DFT results

compound, space group, case, theory, remark, result, lab value
VTi2O5, "C2/c, no. 15", transition: Néel, HSE06 fit to orders, -, Curie-Weiss temperature by the fit to orders in HSE06 -48 K, -
Tm5Co2Ag, I4/mcm, -, r2SCAN, 4f moments left out; the magnetic order is undecided, magnetic moment 0.0 μB/atom, -
anti-K2NiF4-type Ca4P2O, -, -, HSE06, -, computed band gap 2.0 eV, -
Ba2H3I(11-22) surface, "P-3m1, no. 164", -, r2SCAN+rVV10, -, surface energy 0.5 J/m2, -
V2Si4O11, "P-1, no. 2", -, r2SCAN+U, the magnetic order is undecided, largest atomic moment 1.46 μB; magnetisation 0.00 T; lead of parallel spins over the best other order 0.0 meV per magnetic atom, -
AlNi6Co, "P4/mmm, no. 123", -, r2SCAN+DMFT at 600 K with a fixed double counting, -, "magnetic ions' share of the states at the poorer edge of the gap by DMFT, taken as 0 if there is no gap or a wide band sets it 0.00 %; mean lasting moment of the Co atoms by DMFT 1.08 μB", -
Ga2AgAsSe2, "I-4m2, no. 119", -, r2SCAN+rVV10, -, bulk modulus 64 GPa, -
Al13La16, "P-62m, no. 189", -, r2SCAN, the magnetic order is undecided, largest atomic moment 0.12 μB; magnetisation 0.01 T; size of the spin polarisation at Fermi level 4 %; lead of parallel spins over the best other order 2 meV per magnetic atom, -
zinc pyroarsenate, "Fd-3m, no. 227", -, HSE06, -, formation energy -1.3 eV/atom, -
rock-salt HfN, Fm-3m, (100) surface, r2SCAN, -, work function 2.1 eV, HfN (Fm-3m): work function = 3.7 eV
K3BS3, "P21/c, no. 14", -, r2SCAN, -, density 2.01 g/cm³; energy above competing phases -103 meV/atom; cohesive energy 3.74 eV/atom, -
NbUC2, "R-3m, no. 166", -, r2SCAN, -, formation energy -0.5 eV/atom, -
alpha-Hg3S2Cl2(211) surface, -, -, r2SCAN+rVV10, -, surface energy 0.5 J/m2, -
GaFe9, "R-3m, no. 166", -, r2SCAN, -, shear modulus 54 GPa; Young's modulus 147 GPa, -
Bi3SeS2, "P-3m1, no. 164", -, r2SCAN+D4, -, density 7.43 g/cm³; energy above competing phases 44 meV/atom, -
Ir2ScO6, "P42/mnm, no. 136", -, r2SCAN, the magnetic order is undecided, magnetic moment 0.0 μB/atom, -
BiAu2Pd3(10-13) surface, "P-3m1, no. 164", -, r2SCAN, -, surface energy 1.0 J/m2, -
ZrAs, Fm-3m, -, r2SCAN, -, density 6.78 g/cm³; energy above competing phases 65 meV/atom; cohesive energy 5.55 eV/atom; states at Fermi level 0.50 per eV per atom, -
beta-lithium gallate, -, -, r2SCAN, -, volume 11 Å³/atom, volume = 10.75 Å³/atom (diffraction)
Ga4Cr, "Pnnm, no. 58", -, r2SCAN, -, formation energy 0.0 eV/atom, -
AlSiSe, "R-3m, no. 166", -, AFQMC on cohesion (against r2SCAN), -, correction by AFQMC to the cohesive energy 0.09 eV per atom, -
Heusler SnMnCo2, -, "double counting: fixed, bands: pbesol, kelvin: 600", "PBEsol+DMFT at 600 K with a fixed double counting, paramagnetic", -, paramagnet's gap by DMFT 0.0 eV; paramagnet's largest lasting local moment along one axis by DMFT 3.51 μB; largest instantaneous local moment along one axis by DMFT 3.67 μB, -
Ni5Li3O10, "P1, no. 1", "double counting: following, kelvin: 600", PBEsol+DMFT at 600 K, -, "magnetic ions' share of the states at the poorer edge of the gap by DMFT, taken as 0 if there is no gap or a wide band sets it 9 %", -
BeLiKO2, "C2/c, no. 15", -, r2SCAN, -, shear modulus 53 GPa; Young's modulus 133 GPa, -
zirconium tetrachloride(32-1) surface, "P2/c, no. 13", -, r2SCAN+rVV10, -, surface energy 0.2 J/m2, -
Fe2Bi5O12(100) surface, "C2/m, no. 12", -, r2SCAN, -, surface energy 0.4 J/m2, -
AgAl3As2Te2, P-4m2, -, r2SCAN, -, shear modulus 26 GPa; Young's modulus 67.4 GPa, -
lanthanum zirconate, "Cmc21, no. 36", -, r2SCAN, -, formation energy -3.7 eV/atom, "La2Zr2O7 (Fd-3m): formation enthalpy = -4102 kJ/mol (powder, 298 K, high-temperature oxide melt drop solution calorimetry)"
Co4GeO8, "F-43m, no. 216", NM calculation, r2SCAN, -, volume 10 Å³/atom, -
Sc6SbSe4, "Cmcm, no. 63", -, r2SCAN, the magnetic order is undecided, largest atomic moment 0.17 μB; magnetisation 0.00 T; size of the spin polarisation at Fermi level 0.00 %; lead of parallel spins over the best other order -2 meV per magnetic atom, -
LuPdZn, P-62m, -, the RPA on the bulk modulus (on r2SCAN's orbitals), -, bulk modulus by the RPA 99 GPa, -
NiPtSn2, P-3m1, -, r2SCAN, -, density 10.95 g/cm³; energy above competing phases -20 meV/atom; cohesive energy 4.65 eV/atom; states at Fermi level 0.41 per eV per atom, -